Q: What does hybrid DFT (HSE06) give for tetragonal LaCdAsO [P4/nmm]?
A: The calculated min. direct gap is 1.84 eV.

Q: What does DFT (PBE) give for orthorhombic yttrium gallium germanide (Y3GaGe2) [Cmcm]?
A: The formation energy per atom is -0.83 eV atom⁻¹.

As measured, Li7O2Br3 (I4/mmm) has a volume of 14.66 Å³/atom (diffraction).
Task: estimate the r2SCAN+rVV10 result for layered antiperovskite Li7O2Br3 [I4/mmm].
Answer: volume 13.7 Å^3/atom

Experiment gives Ti3O5 (α) a formation enthalpy of -2459.1 kJ/mol (single crystal, 298.15 K).
Q: What does r2SCAN+rVV10 give for Ti3O5 [C2/m]?
A: The formation energy per atom is -3.22 eV atom⁻¹.

Task: estimate the DFT (r2SCAN) result for NaSrRh4B4 [F222].
Answer: volume 14.5 Å^3/atom

When Cu3Al (phase not stated) is measured, the formation enthalpy is -16.8 kcal/mol, or -0.182 eV/atom (298 K).
Task: estimate the DFT (r2SCAN) result for L12 Cu3Al [Pm-3m].
Answer: formation energy per atom -0.19 eV atom⁻¹

Q: What does hybrid DFT (HSE06) give for ScGaSeS2 [Pmn21]?
A: The calculated E_g is 2.75 eV.

Task: estimate the at 0 K, r2SCAN result for tetragonal Ba4Sb2O [I4mm].
Answer: largest component of the clamped Pockels tensor 5.45 pm/V, maximum clamped electro-optic figure of merit n³r 114.1 pm/V and maximum clamped electro-optic figure of merit n³r/ε (ε along the field) 6.21 pm/V